formula & space group & case & theory & remark & volume per atom [A^3/atom] & observed \\
\hline
HfRbCsCl$_4$Br$_2$ & I-4m2, tetragonal & - & DFT (LDA) & - & 28.3 & - \\
NiAs-type MgTe & P6$_3$/mmc, hexagonal & +0.5% biaxial strain in the (0001) plane & PET-MAD-S 1.6 (machine-learned potential) & - & 26.5 & unstrained MgTe (P63mc): volume = 32.42 Å³/atom (diffraction) \\
ordered Mg$_{0.25}$Hg$_{0.75}$Te & P-43m, cubic & - & r2SCAN50 & - & 33.7 & - \\
TaKF$_6$ & R-3, rhombohedral & - & DFT (LDA) & - & 21.8 & - \\
TaV2W3 & Amm2 & - & PET-OMAD-S (machine-learned potential) & - & 15.1 & - \\
MgGeAs$_2$ & I-42d, tetragonal & - & DFT (LDA) & - & 24.4 & - \\
Cu2InBS4 & I-4 & - & DFT-r2SCAN & - & 17.5 & - \\
B$_5$N$_3$P$_2$ & Imm2, orthorhombic & - & PET-OMAD-S (machine-learned potential) & - & 7.9 & - \\
CrMo$_2$VO$_6$ & R3, rhombohedral & at 2 GPa & HSE12s & - & 9.4 & - \\
In4NSb3 & Pmm2 & - & DFT-PBEsol & - & 28.6 & - \\
RbTaOBr4 & C2 & - & HSE06+D3(BJ) & - & 27.0 & - \\
Cu$_2$AgPS$_4$ & Pmn2$_1$, orthorhombic & +0.8% uniaxial strain along [010] & DFT-r2SCAN & - & 18.5 & - \\
ZnAg$_2$GeSeTe$_3$ & Cm, monoclinic & - & optB88-vdW & - & 30.6 & - \\
CoMn & Cmmm, orthorhombic & - & PET-OMat-S (machine-learned potential) & not the ground state & 10.8 & - \\
Co$_3$Fe$_2$ & I4/mmm, tetragonal & - & DFT-r2SCAN & - & 11.3 & - \\
Pd5CdP & P4/mmm & - & optB88-vdW & - & 15.9 & - \\
Pd$_3$AuW$_2$ & Pmm2, orthorhombic & +2.4% uniaxial strain along [001] & CHGNet 0.3.0 (machine-learned potential) & - & 15.8 & - \\
AlGaB$_3$N$_5$ & R3m, rhombohedral & at 20 GPa & DFT-r2SCAN & - & 7.4 & - \\
KNaMg2As2 & P4mm & - & MACE-MPA-0 (machine-learned potential) & - & 25.5 & - \\
ordered Hg$_{0.75}$Zn$_{0.25}$Se & R3m, rhombohedral & +2% biaxial strain in the (11-20) plane & DFT-PBEsol & - & 27.7 & - \\
WTi$_4$C$_4$ & I4/m, tetragonal & - & PET-OMat-S (machine-learned potential) & - & 11.2 & - \\
NbTiMo4 & Cmm2 & - & PET-OMAD-S (machine-learned potential) & - & 15.7 & - \\
CB$_4$Cl$_6$O & R3m, rhombohedral & at 1.5 GPa & rev-vdW-DF2 & - & 19.1 & CB4Cl6O (R3m) at ambient pressure: volume = 22.69 Å³/atom (292 K, diffraction) \\
Ga$_3$InP$_2$As$_2$ & P-4m2, tetragonal & - & DFT (LDA) & - & 22.3 & - \\
CuPt$_8$ & I4/mmm, tetragonal & - & DFT-HSE06 & - & 14.8 & - \\
Mg$_2$Si$_2$PAs$_3$ & C2, monoclinic & - & DFT-PBEsol & - & 22.6 & - \\
ZnRuYSi$_2$ & I-4m2, tetragonal & - & DFT-r2SCAN & - & 16.4 & - \\
SnHgCu$_2$S$_4$ & I-42m, tetragonal & - & optPBE-vdW & - & 22.4 & - \\
W3Cu2Al3 & P3m1 & - & PET-OMat-S (machine-learned potential) & - & 15.8 & - \\
SnIn$_2$F$_4$ & I4/mmm, tetragonal & - & r2SCAN+rVV10 & - & 18.0 & - \\
Ag$_2$Au$_7$Cu & C2, monoclinic & - & BEEF-vdW & - & 18.0 & - \\
CdHg2Zn3Se6 & P3m1 & - & DFT-r2SCAN & - & 25.9 & - \\